First-principles data

At the PBE0 level, Hf2TiO6 in P-3m1 (at 10 GPa) shows a calculated band gap of 4.3 eV.

At the GGA-PBE level, GaBP2 in R3m (remark: doubtful) shows an average high-frequency dielectric constant of 10.52 and a static refractive index n(0) averaged over directions of 3.244.

At the GGA-PBE level, Fe2Pt3Ni3 in Cmmm shows a density of states within about 0.2 eV of the Fermi energy of 0.831 states/eV per atom, a DOS spin polarization near E_F of -55.83 % and a largest on-site spin moment of 3.110 Bohr magnetons.

According to GGA-PBEsol, Cd5Zn2SSe6 in R3m (+3% biaxial strain in the (10-10) plane) has a lattice parameter along the a axis of 4.112 Å, a c-axis lattice parameter of 74.30 Å, a calculated density of 5.335 g/cm³, a mean nearest-neighbor separation of 2.548 Å, a distance from sulfur to the closest atom in its first coordination shell of 2.549 Å and a maximum first-shell bond length around sulfur of 2.570 Å.

At the EAM (force field) level, Fe2PtNi5 in Cmmm shows a Voigt–Reuss–Hill shear modulus of 63.13 GPa and an isotropic Young's modulus in the Voigt–Reuss–Hill (VRH) scheme of 169.2 GPa.

According to GGA-PBEsol, ordered MgS0.875Se0.125 in P3m1 (-0.5% uniaxial strain along [0001]) has a lattice parameter along the a axis of 4.031 Å, a c-axis lattice parameter of 26.06 Å, a calculated density of 2.255 g/cm³, a mean nearest-neighbor separation of 2.449 Å, a distance from sulfur to the closest atom in its first coordination shell of 2.437 Å and a maximum first-shell bond length around sulfur of 2.454 Å.

At the GGA-PBE level, cobalt monoxide (CoO) in I-4m2 (+2.4% shear strain between [110] and [001]) shows a magnetization M of 0.0 μB per atom.

According to LDA+U, copper scandium oxide (CuScO2) in P4/mmm has a density of states within about 0.2 eV of the Fermi energy of 0.279 states/eV per atom and a mean carrier speed at the Fermi energy of 5.139 10⁵ m/s.

According to r²SCAN, SnSb2O6 in R3 (R3 order with 35% unlike pairs) has an enthalpy of formation of -1.3 eV per atom.

According to BLYP, Rh6PtNi in P-6m2 (on the lattice of Co6PtNi) has a density of states within about 0.2 eV of the Fermi energy of 1.506 states/eV per atom.

At the GGA-PBE level, Ba2ZnS3 in P-6 shows a calculated density of 3.319 g/cm³, a mean nearest-neighbor separation of 2.550 Å, a lattice parameter along the a axis of 7.426 Å, a c-axis lattice parameter of 4.571 Å and a mean Zn-site bond distance (CN = 3) of 2.278 Å. Measurements on Ba2ZnS3 (orthorhombic, Pnma) find a density of 4.5 g/cm³ (experimental).

According to GGA-PBEsol, AgHgAsO3 in Cc has a calculated band gap of 1.6 eV.

At the PBE+D3(BJ) level, Cd2Mg2S3Te in P3m1 shows an enthalpy of formation of -0.9 eV per atom.

According to PET-MAD-S 1.6+D3(BJ) (machine-learned potential), InSbSe2Te in R3m has a bulk modulus B of 37 GPa.

At the PET-OMat-S (machine-learned potential) level, V5B2Si in I4/mcm (+1.6% biaxial strain in the (100) plane) shows a V/N of 12 Å³ per atom. In experiments on unstrained V5B2Si (I4/mcm), the volume is 11.38 Å³/atom (diffraction).

At the RPBE level, zinc-blende AlAs in F-43m (+1.5% uniaxial strain along [111], other dimensions held) shows a calculated band gap of 1.6 eV. When unstrained AlAs (F-43m) is measured, the band gap is 2.15 eV (300 K).